| compound | symmetry | system | method | remark | result | experiment |
|---|---|---|---|---|---|---|
| SrPb5Te6 | C2/m | +1.5% biaxial strain in the (010) plane | hybrid DFT (HSE06) | - | computed Eg (direct) 1.584 eV | - |
| InGaAl2N4 | R-3m | -1% biaxial strain in the (0001) plane | rev-vdW-DF2 | - | computed Eg (direct) 2.621 eV | - |
| La2O3 | Pbcn | - | DD-r²SCANH | - | computed Eg (direct) 6.344 eV | La2O3 (C-form, Ia-3): optical gap 5.6 eV (film, onset of strong absorption, UV absorption edge) |
| ordered Ba0.75Sr0.25O | Cmmm, no. 65 | - | DFT (r2SCAN) | - | computed Eg (direct) 2.438 eV | - |
| K2GeCl6 | I4/m | +1.5% shear strain between [100] and [001] | WC | - | computed Eg (direct) 1.950 eV | - |
| CaAg2GeS4 | I222 | +0.75% uniaxial strain along [100] | GW (G₀W₀@HSE06) | - | computed Eg (direct) 2.244 eV | - |
| InBaAs | P3m1, no. 156 | on the lattice of BaInSb | rSCAN | - | computed Eg (direct) 0.924 eV | - |
| montroydite (mercury(II) oxide) | - | - | LDA (VWN) | - | computed Eg (direct) 1.611 eV | - |
| GeBi4STe6 | P-3m1, no. 164 | - | hybrid DFT (HSE06) | - | computed Eg (direct) 0.778 eV | - |
| ZnGeN2 (zinc germanium nitride) | R-3m, no. 166 | - | DSH | - | computed Eg (direct) 2.614 eV | ZnGeN2 (Pna21): band gap 3.4 eV (photoluminescence) |
| AlGa2N3 | Imm2, no. 44 | +1% biaxial strain in the (001) plane | M06 | - | computed Eg (direct) 4.369 eV | AlGa2N3 (alloy, P63mc): band gap 4.09 eV (film, photoluminescence peak) |
| ordered Si0.5Sn0.5 | Cm, no. 8 | at 3 GPa | hybrid DFT (HSE06) | doubtful | computed Eg (direct) 0.491 eV | - |
| AlBiF6 | R-3, no. 148 | at 16 GPa | hybrid DFT (HSE06) | - | computed Eg (direct) 6.826 eV | - |
| PNO | Cc | - | hybrid DFT (HSE06) | - | computed Eg (direct) 7.210 eV | - |
| AlSnCsF6 | P1, no. 1 | - | hybrid DFT (HSE06) | - | computed Eg (direct) 6.149 eV | - |
| Ga6PAs4Sb | Pmm2, no. 25 | - | hybrid DFT (HSE06) | - | computed Eg (direct) 1.169 eV | - |
| InAlK2Te4 | I-42m, no. 121 | - | hybrid DFT (HSE06) | - | computed Eg (direct) 2.265 eV; harmonic average of the effective mass of holes over crystal directions 0.625 mₑ; GH 10.84 GPa; Young's modulus E in the Hill approximation 27.01 GPa; elastic tensor component C11 28.38 GPa; elastic tensor component C12 11.52 GPa | - |
| Cu2MgGeSe4 | I-42m, no. 121 | +1.5% uniaxial strain along [001] | DFT (r2SCAN) | - | computed Eg (direct) 0.420 eV | - |
| Mg2SiO4 (magnesium orthosilicate) | P-3m1, no. 164 | - | DFT (LDA) | - | computed Eg (direct) 4.741 eV | Mg2SiO4 (forsterite, Pnma): band gap 8.7 eV (300 K, normal-incidence specular reflectance) |
| Al2InPAs2 | Imm2, no. 44 | at 1 GPa | hybrid DFT (HSE06) | - | computed Eg (direct) 2.448 eV | - |
| Ga2InScN4 | P2/m, no. 10 | +1% uniaxial strain along [001] | hybrid DFT (HSE06) | - | computed Eg (direct) 2.052 eV | - |
| Ba3V2O8 | R-3m | - | AM05 | - | computed Eg (direct) 3.893 eV | band gap 3.8 eV (powder, diffuse reflectance) |
| Zn3AsI3 | Pm, no. 6 | - | DFT (LDA) | - | computed Eg (direct) 1.285 eV | - |
| SrBa2Cl6 | P-62m, no. 189 | +3% shear strain between [1-100] and [0001] | DFT (r2SCAN) | - | computed Eg (direct) 4.880 eV | - |
| ZrMo2O8 | C2/c | +1% uniaxial strain along [100] | GW (G₀W₀@r²SCAN) | - | computed Eg (direct) 4.691 eV | - |
| TlSbF4 | C2, no. 5 | +2% biaxial strain in the (001) plane, other dimensions held | HISS | - | computed Eg (direct) 5.890 eV | - |
| wurtzite aluminum nitride | P63mc, no. 186 | - | PBE0 | - | computed Eg (direct) 6.507 eV | band gap 6.2 eV (2H, direct) |
| ZnHg2BeTe4 | R3m, no. 160 | -1.2% biaxial strain in the (10-10) plane | GW (G₀W₀@r²SCAN) | - | computed Eg (direct) 0.877 eV | - |
| WScN3 | Ama2, no. 40 | on the lattice of YWN3 | DD-RSH-CAM | - | computed Eg (direct) 2.257 eV | - |
| TiTlAuAg2Te4 | P-42m, no. 111 | - | optB88-vdW | - | computed Eg (direct) 1.111 eV | - |
| GeO2 | Ibam | at 6 GPa | HSE06+D3 | - | computed Eg (direct) 4.632 eV | GeO2 (rutile, P42/mnm) at ambient pressure: optical gap 5.35 eV (direct-allowed transition) |
| AlGa3As3Sb | R3m, no. 160 | +1.2% shear strain between [0001] and [1-100] | r²SCANh | - | computed Eg (direct) 0.786 eV | - |